Crystal  Symmetry  System  Functional  Remark  Result  lab value
Ca3SbBrCl2  P4/mmm, No. 123  -  PBEsol  -  computed lowest direct bandgap 1.525 eV  -
CdZn3O4  P3m1  -  HISS+SOC  -  computed lowest direct bandgap 2.469 eV  CdZn3O4 (alloy, P63mc): band gap = 2.46 eV (film, near-band-edge luminescence)
InGaBr6  C2  -  RS-DDH+SOC  -  computed lowest direct bandgap 4.379 eV  -
Hf2TiSiC4  P3m1  -  GLLB-SC  -  computed lowest direct bandgap 2.081 eV  -
Tl2ZrF6  P-3m1  at 5 GPa  WC  -  computed lowest direct bandgap 4.838 eV  -
Sr2AuO2Br  R-3m, No. 166  -  PBEsol+D3(BJ)  -  computed lowest direct bandgap 2.544 eV  -
CaZn4Se4Te  Imm2  +1.5% shear strain between [100] and [010]  DD-r2SCANH+SOC  -  computed lowest direct bandgap 2.257 eV  -
Mg2Hg5S7  R3m, No. 160  -  HSE06  -  computed lowest direct bandgap 0.996 eV  -
ordered Hg0.5Zn0.5S0.5Se0.5  R3m, No. 160  -  GW (G0W0 from r2SCAN)  -  computed lowest direct bandgap 0.519 eV  -
SrCaZrPbO6  R3, No. 146  +1.6% strain applied along the [1-100] axis  evGW0@PBEsol  -  computed lowest direct bandgap 3.857 eV  -
Sr3ZnN2O  P4/mmm, No. 123  same cell size and shape as Ba3ZnN2O  HSE06  -  computed lowest direct bandgap 1.439 eV  -
ordered In0.5Al0.5N  R3m, No. 160  -  PBEsol  -  computed lowest direct bandgap 0.545 eV  In0.5Al0.5N (alloy, wurtzite, P63mc): optical gap = 2.56 eV (film, sputtered on sapphire, degenerate n-type 10^20-10^21 cm-3, Burstein-Moss shifted)
2H-tungsten(IV) selenide  P6_3/mmc, No. 194  external pressure of 1.5 GPa  rev-vdW-DF2  -  computed lowest direct bandgap 1.549 eV  WSe2 (2H, P63/mmc) at ambient pressure: smallest direct gap = 1.71 eV (77 K, A exciton transition energy, exciton binding not added)
InGa2AlAs4  Pmm2  on the lattice of InGa2AlP4  DD-RSH-CAM  -  computed lowest direct bandgap 1.944 eV  -
TiSi2C3  P3m1, No. 156  external pressure of 10 GPa  GLLB-SC  -  computed lowest direct bandgap 2.264 eV  -
BiGaO3  Pcca, No. 54  +2.4% strain applied along the [001] axis  r2SCAN+D4  -  computed lowest direct bandgap 2.443 eV  -
Pb4GeSe3Te2  R3m  -  DD-r2SCANH  doubtful: the cells may differ in a second way, such as a distortion that only some of them made, so their differences needn't come from the stated change  computed lowest direct bandgap 0.596 eV  -
zinc silicon nitride  P3m1, No. 156  +1.5% uniaxial deformation along [11-20], cell otherwise fixed  LDA  -  computed lowest direct bandgap 0.836 eV  -
SrAl2C2  P-3m1  +1.6% biaxial strain in the (0001) plane  Hartree-Fock  -  computed lowest direct bandgap 8.227 eV  -
SrMg2Bi2  P-3m1  -  HSE06  -  computed lowest direct bandgap 1.103 eV  -
Ba3SrGe2S8  Pm  on the lattice of Ba3SrGe2Se8  B3LYP  -  computed lowest direct bandgap 3.790 eV  -
Si2CN4  Aea2, No. 41  +0.75% shear deformation between [001] and [100]  r2SCAN  -  computed lowest direct bandgap 4.966 eV  -
ScInS3  R3c, No. 161  -  revPBE0  -  computed lowest direct bandgap 3.432 eV  -
InSCl  R3m  -  HSE06+D3(BJ)  -  computed lowest direct bandgap 3.162 eV  -
ordered ZnS0.75Se0.25  P-4m2, No. 115  external pressure of 4 GPa  DD-r2SCANH+SOC  -  computed lowest direct bandgap 3.683 eV  -
ordered Sc0.2In0.6Al0.2N  R3m, No. 160  +3% strain applied along the [1-100] axis  PBEsol  -  computed lowest direct bandgap 0.415 eV  -
MgZn2S3  Immm, No. 71  -  HSE06  -  computed lowest direct bandgap 1.592 eV  -
ordered Sc0.2Ga0.4Al0.4N  R3m, No. 160  +1% isotropic strain within the (0001) plane  GW (G0W0 from HSE06)  -  computed lowest direct bandgap 4.103 eV  -
2H-stannic sulfide  -  +0.75% shear deformation between [0001] and [11-20]  sX-LDA  -  computed lowest direct bandgap 2.451 eV; strain energy 0.056 meV/atom; shear stress 0.065 GPa  unstrained SnS2 (CdI2 type, P-3m1): smallest direct gap = 2.88 eV (single crystal, forbidden direct transitions, optical absorption)
wolframite-type scandium orthoniobate  P2/c, No. 13  -  mBEEF  -  computed lowest direct bandgap 3.986 eV  band gap = 4.8 eV (monoclinic wolframite-type, powder, UV-vis diffuse reflectance)
ordered Sc0.5In0.5N  Pmmn, No. 59  -  HSE06  -  computed lowest direct bandgap 3.131 eV  -
FrLiMgTeSe  C222_1, No. 20  -  HSE06  -  computed lowest direct bandgap 3.235 eV  -